Benchmark for beta-CuBr (P63mc)

Lattice constant c. In the lab it is 6.66 Å (hexagonal, high-temperature phase above 384 C). Calculations give 6.586 Å with PBE+D3(BJ), 6.645 Å with DFT (PBE) and 6.58 Å with r2SCAN meta-GGA.

Lattice constant a. In the lab it is 4.06 Å (hP4). Calculations give 4.038 Å with DFT (PBE), 3.977 Å with PBE+D3(BJ) and 3.985 Å with r2SCAN meta-GGA.

Volume. Measurements give 23.77 Å³/atom (diffraction). Calculations give 23.47 Å³/atom with DFT (PBE), 24.53 Å³/atom with GFN1-xTB (tight binding), 22.63 Å³/atom with MS2, 21.8 Å³/atom with PET-OMAD-S (machine-learned potential), 21.88 Å³/atom with CHGNet 0.3.0+D3(BJ) (machine-learned potential), 21.74 Å³/atom with DFT (PBEsol), 22.62 Å³/atom with r2SCAN meta-GGA, 20.8 Å³/atom with DFT-LDA, 22.11 Å³/atom with PET-MAD-S 1.6+D3(BJ) (machine-learned potential), 22.17 Å³/atom with r2SCAN+D3(BJ), 23.11 Å³/atom with SevenNet-l3i5 (machine-learned potential), 22.64 Å³/atom with AM05, 22.04 Å³/atom with SevenNet-l3i5+D3(BJ) (machine-learned potential) and 22.16 Å³/atom with r2SCAN+rVV10.